Comparing methods with experiment: lattice constant c

### TiP-type HfP
| source | value | notes |
|---|---|---|
| r²SCAN | 12.35 Å | calculated |
| GGA-PBEsol | 12.3 Å | calculated |
| expt. | 12.37 Å | hexagonal |

### Pd3P2S8 (P-3m1)
| source | value | notes |
|---|---|---|
| PBE0 | 7.468 Å | calculated |
| HSE | 7.488 Å | calculated |
| r²SCAN | 7.317 Å | calculated |
| expt. | 7.239 Å | trigonal, single crystal |

### hexagonal DyH3O3 (P63/m)
| source | value | notes |
|---|---|---|
| GGA-PBE | 3.555 Å | calculated |
| expt. | 3.569 Å | hexagonal |

### CaCu5-type YFe5 (P6/mmm)
| source | value | notes |
|---|---|---|
| r²SCAN | 3.928 Å | calculated |
| expt. | 4.06 Å | diffraction |